| crystal | space group | case | theory | remark | result | expt. |
|---|---|---|---|---|---|---|
| Zn7CuO8 | #123 | - | r²SCAN+rVV10 | - | average DOS within approximately ±0.4 eV of the Fermi level 0.070 states/eV per atom; degree of spin polarisation around EF -79.94 %; largest single-site spin moment (m_max) 0.647 Bohr magnetons | - |
| Ti2GaC | #160 | -1% uniaxial strain along [1-100] | GAM | - | calculated band-gap energy 0.00 eV | - |
| MnPtNi2 | #123 | - | LDA | without LO-TO splitting | highest Γ-point phonon frequency 273 cm⁻¹ | - |
| BaAu2SiS3Se | P1 | on the lattice of BaAg2SiS3Se | HSE06 | - | lowest photon energy hν with α ≥ 10 μm⁻¹ 2.801 eV; optical reflectivity at a wavelength of 589 nm 23.87 %; index of refraction at 589 nm 2.907; k at 589 nm 0.092; index of refraction at 193 nm 2.227; k at 193 nm 1.642 | - |
| In3ScO6 | #148 | on the lattice of Y3ScO6 | LAK | - | hole eff. mass (directional harmonic avg.) 2.432 mₑ | - |
| K2CaSnSe4 | P2/m | - | HSE06 | - | calculated Eg (direct) 0.802 eV | - |
| ZGP | #31 | - | PBEsol | - | optical reflectivity at a wavelength of 589 nm 42.52 %; index of refraction at 589 nm 4.405; k at 589 nm 1.201; index of refraction at 193 nm 1.357; k at 193 nm 2.641 | ZnGeP2 (I-42d): refractive index 3.14 (at 2300 nm) |
| Sc2Ga4AlInO12 | #5 | +1% uniaxial strain along [100] | PET-OMat-S (machine-learned potential) | - | volume 11.8 Å3/atom | - |
| NiCo3 | #123 | - | PBEsol | - | density 9.248 g/cc; avg. NN distance rNN 2.392 Å; average distance from the Ni site to its 8 nearest neighbors 2.402 Å | - |
| RuPd2NiSi4 | #6 | - | PBEsol | - | volume 13.5 Å3/atom | - |
| Au5Sn | #155 | +1.5% biaxial strain in the (0001) plane | mBEEF | doubtful: the k-mesh, or the interpolation on it, may be too coarse | average DOS within approximately ±0.2 eV of the Fermi level 0.299 states/eV per atom | - |
| Hf5ZrRh4 | #123 | - | PBEsol | - | average DOS within approximately ±0.2 eV of the Fermi level 0.741 states/eV per atom | - |
| Mg7Sn | Fm-3m | +1% biaxial strain in the (001) plane | PET-MAD-S 1.6 (machine-learned potential) | - | volume 23.0 Å3/atom | - |
| Hf2MoPt | P4/mmm | - | HSE06 | - | volume 18.1 Å3/atom | - |
| KRbCd2Rh2Cl12 | #5 | - | PET-OMat-S (machine-learned potential) | - | formation enthalpy -1.29 eV atom⁻¹ | - |
| Cd6Cu | #148 | - | r²SCAN | - | B0 53 GPa | - |
| 1T-TiTe2 | P-3m1 | - | r²SCAN+D3(BJ) | - | B0 33 GPa | bulk modulus 28.6 GPa (1T, CdI2-type trigonal, powder, high-pressure synchrotron XRD) |
| Heusler Ni2CuSn | - | - | SG4 | - | average DOS within approximately ±0.2 eV of the Fermi level 0.541 states/eV per atom; average electron speed at the Fermi level 6.194 10⁵ m/s | - |
| Sr3CoC3P2N | Pm | - | HSE06 | - | calculated Eg (direct) 1.050 eV | - |
| SrPdNiGa5 | Imm2 | - | AM05 | - | average DOS within approximately ±0.2 eV of the Fermi level 0.294 states/eV per atom | - |
| Ca2ScO3F | #129 | - | WC | - | hole eff. mass (directional harmonic avg.) 1.601 mₑ | - |
| MnFe3Ni12 | #123 | - | r²SCAN | - | net magnetization 1.35 μB/atom | - |
| TiAg2Al | #123 | on the lattice of TiCu2Al | HISS | - | lowest q = 0 optical phonon frequency ν_opt (minus sign if imaginary) 131.1 cm⁻¹ | - |
| EuMgAl3 | #119 | - | HISS | without LO-TO splitting | highest Γ-point phonon frequency 376 cm⁻¹ | - |
| BaSrAl4Te4Se4 | #21 | - | r²SCAN | - | volume 31.9 Å3/atom | - |
| C3IN | #11 | - | HSE06+D3 | - | volume 23.1 Å3/atom | - |
| WIrCoCu | #216 | at 4 GPa | HSE06 | - | net magnetization 0.27 μB/atom | - |
| TaTi4W5 | #123 | - | HSE06 | - | volume 16.0 Å3/atom | - |
| Ni3Sb | #194 | - | mBEEF | - | average DOS within approximately ±0.2 eV of the Fermi level 0.702 states/eV per atom | - |
| HgHF | #129 | - | SevenNet-l3i5 (machine-learned potential) | - | volume 12.3 Å3/atom | - |
| magnesium telluride | #87 | - | HSE06 | - | calculated Eg (direct) 2.419 eV | MgTe (F-43m): band gap 3.5 eV (quoted in the Experimental column of Table 1) |
| HfZr2S2Te4 | #8 | -1.2% biaxial strain in the (001) plane | rev-vdW-DF2 | - | average DOS within approximately ±0.2 eV of the Fermi level 0.279 states/eV per atom; total energy per atom referenced to zero strain 2.511 meV per atom; mean biaxial stress (tension positive) -1.158 GPa | - |